Simulation summary

aluminum molybdenum oxide Al2MoO6 in Pbcm, #57 by DFT (r2SCAN) → computed minimum direct band gap 3.48 eV
yttrium manganese nitride Y4MnN5 in C2/m, #12 by DFT (r2SCAN) → computed minimum direct band gap 0.38 eV
bismuth cobalt gallium oxide BiCoGaO6 in P1, #1 by r2SCAN+U+rVV10 → computed minimum direct band gap 0.06 eV
cesium rubidium strontium silicide CsRbSrSi4 in R3, #146 by hybrid DFT (HSE06) → computed minimum direct band gap 2.17 eV, computed band gap with SOC 2.12 eV
lithium technetium oxide Li2Tc4O9 in P-3c1, #165 by hybrid DFT (HSE06) → computed minimum direct band gap 2.83 eV
RuSnSrNaO6 in P2_1, #4 by hybrid DFT (HSE06) → computed minimum direct band gap 1.98 eV, ρ_calc 5.88 g/cm^3, signed distance to the hull of all other phases (positive above) 68 meV atom⁻¹
Cu3Be2O5 in P-4m2 by r2SCAN+U → computed minimum direct band gap 1.38 eV
germanium(IV) nitride in I-42m, #121 by hybrid DFT (HSE06) → computed minimum direct band gap 3.46 eV
copper beryllium gallium selenide CuBeGaSe3 in Cm, #8 by hybrid DFT (HSE06) → computed minimum direct band gap 1.79 eV
lithium iron fluoride Li2FeF4 in Pmmm, #47 by r2SCAN+U → computed minimum direct band gap 3.28 eV
zirconium titanate in P2_1/c, #14 by hybrid DFT (HSE06) → computed minimum direct band gap 4.32 eV, computed band gap with SOC 4.32 eV [experimental value: ZrTiO4 (alloy, Pbcn): band gap = 3.65 eV (diffuse reflectance at room temperature)]
Pb2CuSi2O7Cl in P4bm by hybrid DFT (HSE06) → computed minimum direct band gap 1.43 eV, ρ_calc 5.96 g/cm^3, signed distance to the hull of all other phases (positive above) 124 meV atom⁻¹
iron gallium oxide Fe3GaO6 in Ima2, #46 by r2SCAN+U → computed minimum direct band gap 1.42 eV
Rb4Ti2NH2OF15 in P1 by DFT (r2SCAN) → computed minimum direct band gap 2.97 eV
LiAgFeNbO5 in C2 by hybrid DFT (HSE06) → computed minimum direct band gap 3.03 eV
ZnCs2Sb2Te5 in P2_1/m, #11 by HSEsol → computed minimum direct band gap 1.21 eV, computed band gap with SOC 0.93 eV, ρ_calc 5.44 g/cm^3, signed distance to the hull of all other phases (positive above) 13 meV atom⁻¹
strontium lanthanum manganese oxide SrLa2MnO6 in P2_1/c, #14 by r2SCAN+U → computed minimum direct band gap 1.30 eV
lanthanum titanium oxide La3TiO6 in P2_1/c, #14 by r2SCAN+U → computed minimum direct band gap 1.65 eV
lutetium beryllium oxide Lu2BeO4 in I4/mmm, #139 by hybrid DFT (HSE06) → computed minimum direct band gap 4.90 eV
ReNaSiO6 in P-1, #2 by r2SCAN+rVV10 → computed minimum direct band gap 4.03 eV
CaSi2B2O8 in P-1, #2 by hybrid DFT (HSE06) → computed minimum direct band gap 8.40 eV
pyrite-type nickel disulphide by hybrid DFT (HSE06) → computed minimum direct band gap 2.49 eV
MgVO2 in I41/amd by hybrid DFT (HSE06) → computed minimum direct band gap 3.77 eV
Si2CO6 in Ima2, #46 by r2SCAN+rVV10 → computed minimum direct band gap 6.32 eV